DFT results

Calculations on TaPtNi2 (P4/mmm) with r²SCAN yield an elastic constant C13 of 215.0 GPa, an elastic constant C33 of 301.2 GPa, an elastic constant C44 of 129.2 GPa, a Poisson's ratio (Hill average) of 0.390, a longitudinal speed of sound in a polycrystal of 4.662 km/s and a transverse speed of sound in a polycrystal of 1.979 km/s.
Calculations on D019 MoCo3 (-0.5% equibiaxial strain in (0001)) with GGA-PBEsol yield a volume of 11.0 Å³ per atom. Experiment gives unstrained MoCo3 (P63/mmc) a volume of 11.69 Å³/atom (diffraction).
Calculations on Zn2SiO4-II with GGA-PBEsol yield a static permittivity of 9.4. When Zn2SiO4 (willemite) is measured, the static permittivity is 6.6 (ceramic, millimeter-wave frequency).
Calculations on Sr3GeO (Pnma) (+1.2% uniaxial strain along [010]) with evGW0@r2SCAN (remark: doubtful: the k-mesh, or the interpolation on it, may be too coarse) yield a calculated band gap of 0.78 eV.
With GGA-PBEsol, we obtain for Ta3ZrW2C3 (P3m1) (remark: without LO-TO splitting) a top optical phonon of 674 cm⁻¹.
With GGA-PBEsol, we obtain for AgCuHgGeSe4 (Ama2) a volume of 24.5 Å³ per atom.
Calculations on ordered ZnGa0.5Al0.5 (C2/m) with HSE (remark: doubtful: it relaxed to a cell whose proportions differ from the given one's by over 8%) yield an energy of formation of 0.04 eV per atom.
With r²SCAN, we obtain for MgBeGe2P4 (I-4) (on the lattice of MgBeSi2P4) an elastic constant C33 of 143.3 GPa, an elastic constant C44 of 63.74 GPa, a Poisson's ratio (Hill average) of 0.289, a longitudinal speed of sound in a polycrystal of 6.970 km/s, a transverse speed of sound in a polycrystal of 3.796 km/s and an elastic Debye temperature of 474.7 K.